Simulation summary

Task: estimate the QSGW with the vertex result for CaWO4 (space group I41/a, #88) (r2SCAN-optimized structure).
Answer: theoretical smallest direct band-gap energy Eg,dir 7.42 eV

Task: estimate the MS2 result for Zr5Ge3 (space group P63/mcm, #193).
Answer: formation energy -0.90 eV atom⁻¹

Task: estimate the AM05 result for rock-salt KH.
Answer: formation energy -0.17 eV atom⁻¹
In experiments on it, the formation enthalpy is -13.6 kcal/mol, or -0.295 eV/atom (298 K).

Task: estimate the optB88-vdW result for CaCu5-type LaNi5 (space group P6/mmm, #191).
Answer: net magnetic moment μ 0.23 Bohr magnetons per atom

Task: estimate the r2SCAN+rVV10 result for rock-salt YS (space group Fm-3m, #225).
Answer: bulk modulus B0 103 GPa
Experimentally, it has a bulk modulus of 93 GPa.

Task: estimate the DFT-PBE result for Cr2SiO4 (space group Fddd, #70).
Answer: Cr spin moment 2.63 Bohr magnetons

Q: What does PBE+D3 give for Y3Fe5O12 (space group Ia-3d)?
A: The electronic part of the relative permittivity (εel) is 9.65.
In experiments on Y3Fe5O12 (Ia-3d), the electronic permittivity is 5 (garnet, approximate value).

Q: What does DFT (LDA) give for PrAlO3 (space group R-3c)?
A: The εs is 22.8.
As measured, it has a static permittivity of 23.2 (ceramic, at 10 GHz).

Task: estimate the PBE+D3 result for Fe2MnGa (space group Fm-3m, #225) (remark: in its own antiferromagnetic order).
Answer: net magnetic moment μ 0.00 Bohr magnetons per atom

Task: estimate the BEEF-vdW result for hexagonal La2O2S (space group P-3m1, #164).
Answer: cell volume per atom 20.2 A^3/atom
In the lab, it shows a volume of 19.70 Å³/atom (diffraction).

Task: estimate the LC-ωPBE result for paraelectric SbSI (space group Pnma, #62) (based on the r²SCAN-rVV10 crystal structure).
Answer: theoretical smallest direct band-gap energy Eg,dir 6.65 eV
In the lab, it shows a smallest direct gap of 1.88 eV (paraelectric, along c, 298 K, E parallel to c, absorption edge).

Task: estimate the LAK result for α-Co2Si.
Answer: Co spin moment 1.50 Bohr magnetons